Simulation summary

| crystal | space group | case | functional | remark | result | measured |
|---|---|---|---|---|---|---|
| SrCu$_{2}$In$_{2}$ | #139 | in the SrIr$_{2}$In$_{2}$ lattice | r2SCAN | - | ρ$_{ph}$(300 K) in the ab plane 10.65 μΩ cm; phonon-limited electrical resistivity ρ$_{c}$ at 300 K 17.15 μΩ cm; electron-phonon coupling strength λ 0.382; electron mean free path λ (300 K) 10.32 nm | - |
| Cu2Al3 | P-3m1 | - | optPBE-vdW | - | E$_{f}$ -0.16 eV per atom | - |
| OsRuFe$_{2}$P$_{8}$ | #12 | - | LDA | doubtful: the gap is so narrow that the bands may be inverted | m$_{e}$* 1.13 m₀ | - |
| AgCu$_{7}$ | #123 | - | HSE06 | - | calculated band-gap energy 0.00 eV | - |
| PtPdNi2Si2 | P3m1 | - | SCAN | - | cell volume per atom 13.1 Å³/atom | - |
| CuCdGaTe$_{3}$ | #8 | - | GAM | - | E$_{f}$ -0.26 eV per atom | - |
| monoclinic KRb3Pd2O4 | Cm | - | HSE06 | - | calculated band-gap energy 3.09 eV | - |
| Cd$_{5}$STe$_{4}$ | #160 | [1$\bar{1}$00] axis strained uniaxially by +1.6% | HSE06 | - | average transverse strain -0.516 % | - |
| BaAu2SiTe3Se | P1 | +1.6% uniaxial strain along [100] | HSE06 | - | maximum first-shell bond length around tellurium 2.607 angstrom; average transverse strain -0.424 % | - |
| CdSn$_{3}$S$_{4}$ | #123 | - | r2SCAN+SOC | - | E$_{f}$ -0.47 eV per atom | - |
| HgMg$_{2}$S$_{2}$Se | #160 | - | HSE06 | - | cell volume per atom 24.9 Å³/atom | - |
| Y$_{2}$ZrP$_{3}$ | #139 | - | N12 | - | mean density of states in a window of roughly ±0.2 eV centred on E$_{F}$ 0.249 states/eV per atom | - |
| LiCuGa$_{2}$Se$_{4}$ | #82 | [110] axis strained uniaxially by +1.5% | PBEsol | - | strain energy E$_{s}$ 0.956 meV per atom; applied uniaxial stress (σ > 0 for tension) 0.920 GPa | - |
| Y$_{2}$ScInN$_{4}$ | #47 | pressure: 10 GPa | HSE06 | - | calculated minimum direct energy gap 1.768 eV | - |
| CaYSeS | #160 | - | PBEsol | - | mean density of states in a window of roughly ±0.2 eV centred on E$_{F}$ 0.342 states/eV per atom; average band velocity magnitude at E$_{F}$ 6.363 10⁵ m/s; G$_{VRH}$ 46.47 GPa; Young's modulus (Voigt–Reuss–Hill average) 115.2 GPa; elastic stiffness coefficient c$_{11}$ 133.2 GPa; elastic stiffness coefficient c$_{12}$ 36.06 GPa | - |
| epsilon-Mn$_{4}$N | - | pressure: 12 GPa | HSE03 | - | net magnetization 2.98 μB per atom | Mn4N (Pm-3m) at ambient pressure: saturation moment per atom 0.22 μB |
| Ga$_{2}$Te$_{5}$ | #87 | +3.6% [001]/[110] shear strain | DD-PBE0+SOC | - | calculated band-gap energy 1.32 eV | Ga2Te5 (I4/m): smallest direct gap 1.36 eV (film, optical absorption corrected for scattering) |
| In$_{2}$ZnSnN$_{4}$ | #6 | - | TASK | - | calculated minimum direct energy gap 0.286 eV | - |
| SrCaO$_{2}$ | #166 | - | MN15-L | - | m$_{e}$* 0.52 m₀ | - |
| Ba$_{2}$LaTaO$_{6}$ | #148 | [1$\bar{1}$00] axis strained uniaxially by +2.4% | r2SCAN-L | doubtful: the cells may differ in a second way, such as a distortion that only some of them made, so their differences needn't come from the stated change | calculated minimum direct energy gap 3.873 eV | - |
| TiSnSe$_{4}$ | #12 | - | HSE06+D3(BJ) | - | mean density of states in a window of roughly ±0.2 eV centred on E$_{F}$ 0.132 states/eV per atom | - |
| CaScTaPt$_{2}$ | #119 | - | PET-MAD-S 1.6 (machine-learned potential) | - | cell volume per atom 21.6 Å³/atom | - |
| Au$_{2}$Ag$_{2}$Al | #139 | - | PET-MAD-S 1.6 (machine-learned potential) | - | E$_{f}$ -0.19 eV per atom | - |
| MgBeZn$_{2}$O$_{4}$ | #121 | - | PBE0 | without LO-TO splitting | maximum zone-center phonon frequency (no LO-TO splitting) 651 cm^-1 | - |